DFT results

We ran LAK on SnPb2SSe2 (space group P-3m1) and found that its formation energy is -0.58 eV per atom.

We ran r2SCAN meta-GGA on AlZnSiN₃ (space group P2₁, #4) and found that its formation energy is -1.18 eV per atom.

We ran r2SCAN meta-GGA on Ga₂CuAgTe₂S₂ (space group C2, #5) and found that its formation energy is -0.46 eV per atom.

We ran r²SCAN+rVV10 on GaCuNiLa (space group R3m, #160) and found that its formation energy is -0.42 eV per atom.

We ran HSE06 hybrid DFT on InZnAgCu (space group F-43m, #216) and found that its formation energy is 0.01 eV per atom.

We ran r2SCAN meta-GGA on Ge₃C (space group R-3m, #166) and found that its formation energy is 0.56 eV per atom.

When CaRuO4 (space group I41/a) is calculated with HSE06 hybrid DFT, the formation energy is -1.59 eV per atom.

When Sn₂Si₃Se₆ (space group C2, #5) is calculated with PET-MAD-S 1.6 (machine-learned potential), the formation energy is -0.14 eV per atom.

When BiCa₃BrCl₂ (space group P4/mmm, #123) is calculated with vdW-DF2, the formation energy is -2.06 eV per atom.

When Y4AgZn (space group P4/mmm) is calculated with r²SCAN+D3(BJ)+SOC, the formation energy is -0.21 eV per atom.

When Al₆GaP₇ (space group I-4m2, #119) is calculated with r²SCAN+rVV10, the formation energy is -0.70 eV per atom.

We ran DFT (PBEsol) on GaAl4P4Sb (space group R3m) and found that its formation energy is -0.40 eV per atom.

When TaO₂At (space group Cmcm, #63) is calculated with DFT-LDA (remark: doubtful: it includes the strain energy of another functional's geometry), the formation energy is -2.38 eV per atom.

We ran HSE06 hybrid DFT on Au₂VZr₅ (space group P-4m2, #115) (remark: not the ground state) and found that its formation energy is -0.34 eV per atom.

When Be2Ge2BiSb3 (space group C2) is calculated with r2SCAN meta-GGA, the formation energy is 0.06 eV per atom.

We ran DFT-LDA on Cu₂TiSb (space group P4/mmm, #123) and found that its formation energy is -0.16 eV per atom.

When Mg₂SrBa₂As₄ (space group C2/m, #12) is calculated with r²SCAN+SOC, the formation energy is -1.21 eV per atom.

We ran DFT (PBEsol) on PtLaAsO₆ (space group P312, #149) and found that its formation energy is -1.83 eV per atom.

When Cd₄Mg₂SeTe₅ (space group P3m1, #156) is calculated with DFT-LDA, the formation energy is -0.46 eV per atom.

When Sc2YN3 (space group Pmmn) is calculated with PET-OMAD-S (machine-learned potential), the formation energy is -1.98 eV per atom.

When strontium aluminosilicate (space group P-3, #147) is calculated with r2SCAN meta-GGA, the formation energy is -3.26 eV per atom.

When Ag3SbS2TeSe (space group P1) is calculated with PET-OMAD-S (machine-learned potential), the formation energy is -0.05 eV per atom.

When SrMgScPt2 (space group I-4m2) is calculated with r2SCAN meta-GGA, the formation energy is -0.99 eV per atom.

When NaGeO₆I (space group P312, #149) is calculated with WC, the formation energy is -0.97 eV per atom.

When Fe₂AsPTe₂ (space group P-1, #2) is calculated with DFT (PBEsol), the formation energy is -0.41 eV per atom.

When TiSi2 (Fddd) is measured, the formation enthalpy is -160 kJ/mol, or -0.554 eV/atom (mass spectrometry). We ran HSE06 hybrid DFT on TiSi2 (space group P6422) and found that its formation energy is -0.56 eV per atom.

We ran OFR2 on CdGa₄ (space group C2/m, #12) (remark: doubtful: it relaxed to a cell whose proportions differ from the given one's by over 8%) and found that its formation energy is 0.06 eV per atom.

When CuLiTe (space group F-43m, #216) is calculated with SG4, the formation energy is -0.43 eV per atom.

When In₆TeS₅ (space group Cm, #8) is calculated with DFT-LDA (remark: doubtful: it includes the strain energy of another functional's geometry), the formation energy is -0.52 eV per atom.

We ran r2SCAN meta-GGA on RbTlAu2I4 (space group I222) and found that its formation energy is -0.78 eV per atom.

We ran DFT (PBEsol) on NiRu₂Sc₃ (space group Cmmm, #65) and found that its formation energy is -0.55 eV per atom.

We ran WC on Pt8SnGe (space group C2/m) and found that its formation energy is -0.10 eV per atom.